Simulation summary

[DSH] InGaZnO4 [R3m], at 4 GPa: calculated smallest direct gap = 4.268 eV; vs lab value: InGaZnO4 (R-3m) at ambient pressure: band gap 3.27 eV (powder, optical gap)
[HISS+SOC] In2Ga3Sb5 [I-4m2]: calculated smallest direct gap = 0.450 eV; vs lab value: Ga0.6In0.4Sb (alloy, F-43m): band gap 0.4 eV (polycrystal, 300 K, electrical and optical)
[LDA] ScInN2 [#10]: calculated smallest direct gap = 1.556 eV
[HISS] HfO2 (hafnia) [#137], (100) biaxial strain, ε = +2.4%: calculated smallest direct gap = 7.132 eV, energy relative to the unstrained cell = 11.69 meV/atom, mean in-plane stress, positive in tension = 6.643 GPa; vs lab value: unstrained HfO2 (monoclinic, P21/c): smallest direct gap 5.61 eV (powder, 300 K, diffuse reflectance)
[LDA] SbInSe3 [P21/m]: calculated smallest direct gap = 0.841 eV; vs lab value: SbInSe3 (Pnma): band gap 0.92 eV (optical measurement)
[optB88-vdW] PNO2Cl6 [#12]: calculated smallest direct gap = 0.580 eV
[HISS] Na2MgHfTe4 [P2/m]: calculated smallest direct gap = 1.190 eV, hole mass (harmonic mean over directions) = 0.325 m_e
[r2SCAN] Cd3S2Te [#44]: calculated smallest direct gap = 0.971 eV
[HSE06] Ba2Ta2O7 [Imma]: calculated smallest direct gap = 4.772 eV
[DD-RSH-CAM+SOC] K2HgSiS2Se2 [#5]: calculated smallest direct gap = 2.995 eV
[HSE06] Zn2GeO4 (zinc germanate) [#121]: calculated smallest direct gap = 4.017 eV; vs lab value: Zn2GeO4 (R-3): band gap 4.9 eV (300 K)
[LC-ωPBE] KMgAgTe2 [#119]: calculated smallest direct gap = 6.729 eV
[HSE06] Cs2Y2MgCdSe6 [#38], constrained to the Cs2Y2MgZnSe6 lattice: calculated smallest direct gap = 3.318 eV
[PBEsol+D3] BaSrO4 [Cmmm], +1% biaxial strain in the (100) plane, other dimensions held: calculated smallest direct gap = 2.457 eV
[HISS+SOC] In4GaAl3As8 [#119]: calculated smallest direct gap = 1.418 eV
[RS-DDH] CsKSe [#131]: calculated smallest direct gap = 3.465 eV